formula & space group & method & remark & result & experiment \\
\hline
(112) D022 tantalum trialuminide surface & I4/mmm, no. 139 & PET-MAD, on structures that it relaxed and DFT didn't & on (112), O next to Ta, H to Al and Ta & machine-learned force field (MLFF) energy of side-by-side H$_{2}$O dissociation products at MLFF-optimized geometries -1.27 eV & - \\
rhombohedral aluminum carbide & - & derived from a search for surface states (r2SCAN) & - & surface-to-bulk band gap ratio (semilocal DFT) 95 % & - \\
alpha-cadmium indium selenide & - & r2SCAN+rVV10 & - & net magnetization 0.0 μB per atom & - \\
Ru$_{4}$Fe$_{2}$Y$_{3}$ & P$\bar{1}$, no. 2 & r2SCAN meta-GGA & - & atomic volume 17 Å^3/atom & - \\
orthorhombic barium bromide & Pnma, no. 62 & r2SCAN meta-GGA & - & ρ 4.76 g/cm^3; formation energy with respect to competing phases -832 meV atom⁻¹; E$_{coh}$ 4.11 eV per atom & density 4.78 g/cm³ (printed as specific gravity), cohesive energy 4.04 eV per atom (heats of formation) \\
Sc2CuSi & P21/m & r2SCAN+rVV10 & - & calculated electronic band gap 0.0 eV & - \\
Ga$_{4}$HgAs$_{4}$Se & R3m, no. 160 & HSE06+D3 & - & formation energy -0.4 eV per atom & - \\
Zn$_{2}$Pt$_{2}$Ba$_{3}$As$_{4}$ & P$\bar{3}$m1, no. 164 & r2SCAN meta-GGA & - & net magnetization 0.0 μB per atom & - \\
(121) PtTi$_{3}$C surface & Imma, no. 74 & r2SCAN meta-GGA & - & E$_{vac}$ − E$_{F}$ 2.8 eV & - \\
BaCaTe2 & R-3m & r2SCAN+rVV10 & - & net magnetization 0.0 μB per atom & - \\
Ba(BrO3)2 & Fdd2 & HSE06 hybrid DFT & - & atomic volume 18 Å^3/atom & Ba(BrO3)2 (C2/c): volume 17.99 Å³/atom (diffraction) \\
Al$_{16}$Ni$_{7}$MgO$_{32}$ & Cm, no. 8 & r2SCAN+U & - & maximum local magnetic moment 1.67 μ_B; magnetization 0.04 T; lowest energy among non-FM spin configurations, referenced to FM -2 meV per magnetic atom & - \\
digallium pentatelluride & I4/m, no. 87 & G0W0 with spin-orbit coupling & - & calculated electronic band gap 1.6 eV & Ga2Te5 (I4/m): smallest direct gap 1.36 eV (film, optical absorption corrected for scattering) \\
Zn$_{2}$Mg$_{6}$Ca & P4/mmm, no. 123 & r2SCAN meta-GGA & - & atomic volume 22 Å^3/atom & - \\
Hf$_{15}$Y$_{16}$SiO$_{56}$ & R$\bar{3}$m, no. 166 & r2SCAN meta-GGA & - & formation energy -3.8 eV per atom & - \\
(010) yellow-phase cesium tin iodide surface & Pnma, no. 62 & r2SCAN+rVV10 & - & surface energy 0.2 J m⁻² & - \\